We ran HSE06 hybrid DFT on Sr4PSbI2 [P2/m, monoclinic] and found that its V/N is 37.6 Å3/atom.

We ran DFT (PBEsol) on Mo3PtSeS3Te4 [R3m] and found that its V/N is 21.9 Å3/atom.

We ran PET-OMat-S (machine-learned potential) on Ti2CuAlPt [Amm2, orthorhombic] and found that its V/N is 14.9 Å3/atom.

We ran SevenNet-0 (machine-learned potential) on dicalcium germanate [Fddd, orthorhombic] and found that its V/N is 14.4 Å3/atom. When Ca2GeO4 (Pnma) is measured, the volume is 14.46 Å³/atom (295 K, diffraction).

We ran r2SCAN meta-GGA on PdPt3Si8 [C2/m, monoclinic] and found that its V/N is 15.9 Å3/atom.

We ran MACE-MPA-0 (machine-learned potential) on ZrWTa2C4 [P-1] and found that its V/N is 11.4 Å3/atom.

We ran r2SCAN meta-GGA on RbAgO2 [Pmmm, orthorhombic] and found that its V/N is 17.3 Å3/atom.

When Cs2AuCuSe2 [C2/m, monoclinic] is calculated with HSE06 hybrid DFT, the V/N is 39.5 Å3/atom.

When AuCuAgIn4 [P1, triclinic] is calculated with r2SCAN meta-GGA, the V/N is 21.3 Å3/atom.

When CsPbInBr5Cl [P1, triclinic] is calculated with DFT (PBEsol), the V/N is 40.3 Å3/atom.

We ran r2SCAN meta-GGA on Ir3Rh5 [P4/mmm, tetragonal] and found that its V/N is 13.9 Å3/atom.

We ran SevenNet-l3i5 (machine-learned potential) on NbNiPt [Pmmn, orthorhombic] and found that its V/N is 14.9 Å3/atom.

We ran MACE-MPA-0 (machine-learned potential) on Zn2In3 [P4/mbm, tetragonal] (remark: doubtful: it relaxed to a cell whose proportions differ from the given one's by over 8%) and found that its V/N is 22.8 Å3/atom.

We ran DFT-LDA on tin(IV) sulfide [P42/nmc, tetragonal] and found that its V/N is 24.1 Å3/atom.

When BaRh2Sn [P63/mmc, hexagonal] is calculated with r2SCAN meta-GGA, the V/N is 25.3 Å3/atom.

When BaSr2In [P4mm, tetragonal] is calculated with PET-OMat-S (machine-learned potential), the V/N is 46.9 Å3/atom.